Pb₂ScLiO₆ (R3), In on the Pb site (site 1 of 2), 12.5% In / GGA-PBEsol / theoretical largest gap near EF: 1.211 eV / theoretical gap between the highest occupied and lowest unoccupied levels: 0.000 eV
ordered GaP₀.₂₅As₀.₂₅Sb₀.₅ (Pmm2), neutral Sb vacancy, 32-atom cell / HSE06 / theoretical largest gap near EF: 0.572 eV / theoretical gap between the highest occupied and lowest unoccupied levels: 0.000 eV
ordered Cd₀.₅Zn₀.₅Se₀.₅Te₀.₅ (Pm) / vdW-DF3-opt1 / theoretical largest gap near EF: 0.478 eV / theoretical gap between the highest occupied and lowest unoccupied levels: 0.478 eV
CsCoC4O4 (I-4), neutral Co vacancy, 40-atom cell / HSE06 / theoretical largest gap near EF: 3.287 eV / theoretical gap between the highest occupied and lowest unoccupied levels: 1.148 eV / net spin magnetic moment per cell: 1 μ_B / highest spin magnetic moment among all atomic sites: 0.040 μ_B
ordered Ga₀.₂Al₀.₈P₀.₄As₀.₆ (R3m), neutral As vacancy (site 3 of 3), 70-atom cell / HSE06 / theoretical largest gap near EF: 1.491 eV / theoretical gap between the highest occupied and lowest unoccupied levels: 0.000 eV
HfTiGe2O8 (Pmmm), S substituting for O (next to 1 Ge and 2 Ti), 6.25% S / LAK / theoretical largest gap near EF: 1.417 eV / theoretical gap between the highest occupied and lowest unoccupied levels: 1.417 eV
ringwoodite (Mg₂SiO₄), Sb on the Mg site, 1 in 16 / r²SCANh (remark: doubtful) / theoretical largest gap near EF: 1.921 eV; vs experiment: undoped Mg2SiO4 (forsterite, olivine, Pnma): band gap 8.8 eV (approximate)
ilmenite-type TiZnO₃ (R3̄) / DD-RSH-CAM / theoretical largest gap near EF: 6.083 eV / theoretical gap between the highest occupied and lowest unoccupied levels: 6.083 eV; vs experiment: band gap 3.1 eV
Ba₄SbBiO (I4mm), S on the Sb site, 1 in 5 / HSE06 / theoretical largest gap near EF: 1.173 eV / theoretical gap between the highest occupied and lowest unoccupied levels: 0.000 eV
Mo₂VTiO₁₀ (P4), W on the Mo site, 1 in 4 / PBE0 (remark: doubtful) / theoretical largest gap near EF: 3.491 eV
VTaO₅ (Pnma), Cr on the vanadium site, 1 in 4 / PBE0-1/3 (remark: doubtful) / theoretical largest gap near EF: 3.693 eV
H8CdCuO4Cl4 (P-1), neutral H vacancy (site 3 of 4), 36-atom cell / r²SCAN / theoretical largest gap near EF: 2.487 eV / theoretical gap between the highest occupied and lowest unoccupied levels: 0.650 eV
RbAuCl4 (C2/c), neutral Au interstitial, 36-atom cell / HSE06 / theoretical largest gap near EF: 1.922 eV / net spin magnetic moment per cell: 1 μ_B / highest spin magnetic moment among all atomic sites: 0.232 μ_B; vs experiment: undoped RbAuCl4 (layered ABX4 type, monoclinic, C2/c): optical gap 2.37 eV (powder absorption spectroscopy)
In₂YRbCl₆ (R3) / HSE06 / theoretical largest gap near EF: 4.312 eV / theoretical gap between the highest occupied and lowest unoccupied levels: 4.312 eV
ordered Mg₀.₅Zn₀.₅S₀.₅Se₀.₅ (P6₃mc), neutral Mg vacancy, 32-atom cell / HSE06 (remark: doubtful: the moment doesn't fit the electron count, so bands are partly filled on this k-mesh) / theoretical largest gap near EF: 2.570 eV / theoretical gap between the highest occupied and lowest unoccupied levels: 0.000 eV / net spin magnetic moment per cell: 1 μ_B / highest spin magnetic moment among all atomic sites: 0.249 μ_B
WZ InAs, Ti on the In site, 1 in 18 / HSE06 / theoretical largest gap near EF: 0.637 eV; vs experiment: InAs (wurtzite, P63mc): band gap 0.48 eV (nanostructure, 10 K, polarized photocurrent spectroscopy)
ordered PbZr₀.₅Ti₀.₅O₃ (Cm), neutral Zr vacancy, 40-atom cell / DD-RSH-CAM+SOC / theoretical largest gap near EF: 2.512 eV / theoretical gap between the highest occupied and lowest unoccupied levels: 2.512 eV
paraguanajuatite (Bi₂Se₃) / HSE06 / theoretical largest gap near EF: 0.821 eV / theoretical gap between the highest occupied and lowest unoccupied levels: 0.821 eV; vs experiment: band gap 0.27 eV (tetradymite, 298 K)
In4Al3P5Sb2 (Cm), As substituting for Sb (next to 3 Al and 1 In), 1 in 4 / r²SCAN / theoretical largest gap near EF: 0.868 eV / theoretical gap between the highest occupied and lowest unoccupied levels: 0.868 eV
rutile GeO₂, Pb on the Ge site, 1 in 8 / CAM-B3LYP / theoretical largest gap near EF: 6.076 eV / theoretical gap between the highest occupied and lowest unoccupied levels: 6.076 eV; vs experiment: undoped GeO2 (rutile, P42/mnm): band gap 4.68 eV
B-type Y₂O₃, Gd on the Y site (site 2 of 3), 1 in 18 / OFR2 / theoretical largest gap near EF: 4.007 eV / theoretical gap between the highest occupied and lowest unoccupied levels: 4.007 eV; vs experiment: undoped Y2O3 (Ia-3): band gap 5.6 eV (approximate value)
rhombohedral double perovskite TaBiBa₂O₆, Al on the Bi site, 1 in 4 / r²SCAN / theoretical largest gap near EF: 3.138 eV / theoretical gap between the highest occupied and lowest unoccupied levels: 3.138 eV; vs experiment: TaBiBa2O6 (R-3): band gap 3.2 eV (film, 40 nm, optical absorption)
ordered Ta₀.₅Nb₀.₅O₂ (I4₁), neutral O vacancy (site 4 of 4), 24-atom cell / DD-r²SCANH+SOC / theoretical largest gap near EF: 0.695 eV / theoretical gap between the highest occupied and lowest unoccupied levels: 0.695 eV
MgB₂C₂ (Pnnm), neutral C vacancy, 60-atom cell / GGA-PBEsol / theoretical largest gap near EF: 0.706 eV / theoretical gap between the highest occupied and lowest unoccupied levels: 0.000 eV